Formula; Space group; System; Functional; Remark; Result; experiment
GeSi2; C2/m; (001) surface, 13.5 Å film, hydrogen-capped; HSE06@PBE; -; VBM depth below vacuum 4.80 eV; -
Co2Pd(1 0 0) surface; Immm; thickness t = 6.5 Å; SevenNet-0 (machine-learned potential); -; specific surface energy 2.23 J/m^2; -
Cd5HgS5Se; P31m; -; rSCAN; doubtful: it includes the strain energy of another functional's geometry; ΔEf -0.71 eV per atom; -
KYS2(11-20) surface; R-3m; thickness t = 8.1 Å; HSE06@PBE; -; VBM depth below vacuum 5.38 eV; -
GaAlO3; R-3; -; SevenNet-0 (machine-learned potential); -; mean atomic volume 9.4 A^3/atom; -
YRu3B2; P6/mmm; -; DFT-r2SCAN; -; mean atomic volume 13.1 A^3/atom; volume = 13.13 Å³/atom (diffraction)
YScAl3N5; Cm; -; DFT-PBEsol; -; me* 0.37 m_e; -
ordered Ge0.5Si0.5O2(1 0 0) surface; P-42_1m; thickness t = 4.3 Å; revPBE+D3(BJ); -; electron affinity (EA) 5.20 eV; -
InTe (indium(II) telluride); -; neutral missing Te atom in a sheet, simulation box of 36 atoms; HSE06+D3(BJ); doubtful; electron affinity (EA) 4.42 eV; -
ordered Hf0.75Zr0.25O2; P1; -; TPSS; doubtful: it includes the strain energy of another functional's geometry; formation energy referenced to the P21/c phases of HfO2 and ZrO2 0.656 meV atom⁻¹; -
In2SbI; P63mc; sheet, 2 layers; PBE+D3(BJ); -; energy of cleavage 0.25 J/m^2; -
rock-salt KCl; Fm-3m; -; PBE0@PBE; -; calculated energy gap 7.37 eV; band gap = 8.5 eV (NaCl type)
ordered NiSi0.75Ge0.25; Pm; -; DFT-PBEsol; doubtful: it includes the strain energy of another functional's geometry; ΔEf -0.52 eV per atom; -
GaScO3; P3m1; -; PBE+D3(BJ); -; mean atomic volume 11.9 A^3/atom; -
AlH3; R-3c; (11-20) surface, 4.4 Å film; DFT-PBE; -; electron affinity (EA) 3.34 eV; -
Mn6ZnGaN2; Fm-3m; -; DFT-PBEsol; -; ΔEf -0.37 eV per atom; -